tetragonal MnIr<sub>4</sub>(231) surface (space group I4/m)
functional: r2SCAN meta-GGA
work function: 4.84 eV

triclinic Pb<sub>15</sub>WS<sub>48</sub> (space group P1)
functional: r²SCAN+rVV10
ρ<sub>calc</sub>: 4.73 g/cm³
decomposition energy ΔE<sub>d</sub> (compound minus competing phases): 107 meV/atom
energy of cohesion: 3.42 eV/atom

As2O3 (space group P21)
functional: r²SCAN+rVV10
volume per atom: 15.9 Å^3/atom
experiment: As2O3 (P21/c): volume 15.41 Å³/atom (diffraction)

CuAu-type NbIr
functional: r2SCAN meta-GGA
bulk modulus B<sub>0</sub>: 276 GPa
experiment: bulk modulus 301 GPa (CuAu type)

triclinic AgHf<sub>14</sub>ZrO<sub>32</sub>(01-2) surface (space group P1)
functional: r2SCAN meta-GGA
surface energy σ: 1.47 J/m2

Sc5TaN6 (space group C2/m), interstitial O
functional: DFT (PBEsol)
single-atom oxygen binding energy in the host: -0.10 eV
effective volume of one added oxygen atom: 13.0 Å3
change in total magnetic moment of the cell on adding one O atom: 0.00 μ_B

Sn2Te5 (space group C2/m)
functional: HSE06 hybrid DFT
calculated minimum direct energy gap: 0.95 eV
calculated band gap including spin-orbit coupling: 0.68 eV

monazite-type SrSeO<sub>4</sub>
functional: derived from HSE06, and from the study of self-trapping (r²SCAN, with the carrier's self-interaction removed), with any spin-orbit correction
calculated E<sub>g</sub> (incl. any SOC shift) − STH level depth: 3.36 eV